zirconium(III) iodide (space group No. 193) was studied in r2SCAN+D4, where its ΔH_f equals -1.1 eV per atom. In the lab, it shows a formation enthalpy of -431 kJ/mol (hexagonal).
Within r2SCAN+U, Ce5AsTe2F8 (space group R3m) is found to have a bulk modulus K of 87 GPa.
Mn2CrOsO6 (space group No. 146) was studied in r2SCAN+U, where its ρ_calc equals 6.82 g/cm3 and its E_hull (compound itself excluded from the hull) equals 17 meV/atom.
LaAuO3 (space group C2/m) was studied in HSE06, where its ΔH_f equals -1.9 eV per atom.
ordered K0.5Na0.5MgF3 (space group No. 225) was studied in r2SCAN+U, where its ρ_calc equals 3.06 g/cm3 and its E_hull (compound itself excluded from the hull) equals 29 meV/atom.
Within r2SCAN, RbAuTeO6 (space group No. 74) is found to have a magnetic moment per atom of 0.0 μB per atom.
Within r2SCAN+rVV10, LiMo2S4F (space group No. 156) is found to have a ρ_calc of 4.46 g/cm3, an E_hull (compound itself excluded from the hull) of 43 meV/atom and a cohesive energy E_c of 4.85 eV per atom.
ThOsSi3 (space group No. 107) was studied in r2SCAN, where its ΔH_f equals -0.7 eV per atom.
CsCrVF5 (space group Imma) was studied in r2SCAN+U, where its ρ_calc equals 4.19 g/cm3.
BeP2 (space group I41/amd) was studied in r2SCAN, where its magnetic moment per atom equals 0.0 μB per atom.
Within PBE, ThI2Cl2 (space group No. 98) is found to have a ΔH_f of -1.7 eV per atom.
PtSnTe (space group Pca21) was studied in r2SCAN+rVV10, where its ΔH_f equals -0.6 eV per atom.
CuCl3 (space group No. 148) was studied in r2SCAN+rVV10, where its ΔH_f equals -0.6 eV per atom.
SmAgSb2 (space group No. 129) was studied in r2SCAN (remark: 4f moments left out), where its magnetic moment per atom equals 0.0 μB per atom.
Within HSE06, Sr-åkermanite (distrontium magnesium disilicate) is found to have a calculated energy band gap of 6.3 eV. As measured, it has an optical gap of 7.0 eV (roughly, between 10 K and room temperature, from the excitation spectra of Eu²⁺).
Within PBE, CaReMnB6 (space group No. 44) is found to have a ΔH_f of -0.4 eV per atom.